Simulation summary

Calculations on Al7P2As3Sb2 [R3m, #160] (+3% biaxial strain in the (10-10) plane, other dimensions held) with hybrid DFT (HSE06) yield a calculated band gap of 0.9 eV.
With hybrid DFT (HSE06), we obtain for TiMo2TaSi4 [Pmm2, #25] (+3% uniaxial strain along [010], other dimensions held) a calculated band gap of 0.0 eV.
With hybrid DFT (HSE06), we obtain for A-gadolinium sesquioxide (+1.12% shear strain between [1-100] and [0001]) (remark: doubtful: the k-points may have missed a band edge, or a crossing of bands) a calculated band gap of 5.5 eV. In the lab, unstrained Gd2O3 (Ia-3) shows a band gap of 5.4 eV (at an unstated temperature).
Calculations on Ga2AlN3 [Imm2, #44] (+1% biaxial strain in the (001) plane) with AM05 yield a calculated band gap of 2.5 eV. As measured, Ga2AlN3 (alloy, P63mc) has a band gap of 4.09 eV (film, photoluminescence peak).
Calculations on In2C [P63/mmc, #194] with r2SCAN+SOC yield a calculated band gap of 0.0 eV.
With hybrid DFT (HSE06), we obtain for TiLi2 [P6/mmm, #191] (on the lattice of TiAg2) a calculated band gap of 0.0 eV.
Calculations on cubic perovskite CsMgCl3 [Pm-3m] with rev-vdW-DF2 yield a calculated band gap of 3.6 eV. In the lab, CsMgCl3 (P63/mmc) shows a band gap of 8.5 eV.
Calculations on Cd2AlIn3O8 [R-3m, #166] with hybrid DFT (HSE06) yield a calculated band gap of 2.7 eV.
With hybrid DFT (HSE06), we obtain for Li3CeBi2 [P-3m1, #164] a calculated band gap of 0.3 eV.
With mBEEF, we obtain for MgZn5S2Se2Te2 [C2, #5] a calculated band gap of 1.8 eV.
With r2SCAN+rVV10, we obtain for WMo3Te8 [Imm2, #44] (-1.5% biaxial strain in the (010) plane) a calculated band gap of 0.9 eV.
With hybrid DFT (HSE06), we obtain for Zr2Nb2VN5 [P3m1, #156] (on the lattice of Ta2Nb2VN5) a calculated band gap of 0.0 eV.
Calculations on In5P2As2Sb [Cm, #8] (+1.6% uniaxial strain along [100], other dimensions held) with HISS+SOC yield a calculated band gap of 0.7 eV.
With hybrid DFT (HSE06), we obtain for MgSe2 [Pnnm, #58] a calculated band gap of 2.1 eV.
With mBEEF, we obtain for WMoO6 [R3m, #160] (+2% uniaxial strain along [0001]) a calculated band gap of 2.5 eV.
Calculations on BaGaSiF [P4/nmm, #129] (on the lattice of BaAlSiF) with hybrid DFT (HSE06) yield a calculated band gap of 0.0 eV.
With DFT (r2SCAN), we obtain for Zn5Se3Te2 [Imm2, #44] a calculated band gap of 1.5 eV.
Calculations on γ′-tetracobalt nitride (-1.5% biaxial strain in the (111) plane) with r2SCAN+SOC yield a calculated band gap of 0.0 eV.
Calculations on BaMgHg2Al2 [P-3m1, #164] with hybrid DFT (HSE06) yield a calculated band gap of 0.0 eV.
With TPSS, we obtain for YNiSb [P63/mmc, #194] (on the lattice of YNiAs) a calculated band gap of 0.0 eV.
Calculations on VTa [Cmmm, #65] (on the lattice of VMo) with HISS yield a calculated band gap of 0.0 eV.
With hybrid DFT (HSE06), we obtain for MgHgBeS3 [Imm2] a calculated band gap of 2.6 eV.
With hybrid DFT (HSE06), we obtain for LaCoZn [P-6m2, #187] a calculated band gap of 0.0 eV.
With hybrid DFT (HSE06), we obtain for Li2RhIn [F-43m, #216] a calculated band gap of 0.0 eV.
With DFT (r2SCAN), we obtain for NaMgHgSb [F-43m, #216] a calculated band gap of 0.5 eV.
With DFT-PBEsol, we obtain for Cd2Hg4STe5 [P3m1, #156] (+0.5% uniaxial strain along [1-100]) a calculated band gap of 0.0 eV.
With HISS, we obtain for BaScLiSSe2 [Cmcm, #63] a calculated band gap of 2.5 eV.
With rSCAN, we obtain for Ga3AlPSb3 [Amm2, #38] a calculated band gap of 0.0 eV.
With DD-RSH-CAM, we obtain for KLu2NbO6 [C2/m, #12] a calculated band gap of 6.7 eV.
Calculations on CdSnZn2Te4 [I-4, #82] (-1.5% uniaxial strain along [001]) with evGW@r2SCAN yield a calculated band gap of 1.2 eV.
With r2SCAN+SOC, we obtain for TaVGa2 [Amm2, #38] (+1.6% biaxial strain in the (001) plane) a calculated band gap of 0.0 eV.
With HSE06+D3, we obtain for tellurium disulfide (TeS2) [R-3m, #166] (-3% biaxial strain in the (0001) plane, other dimensions held) a calculated band gap of 1.0 eV.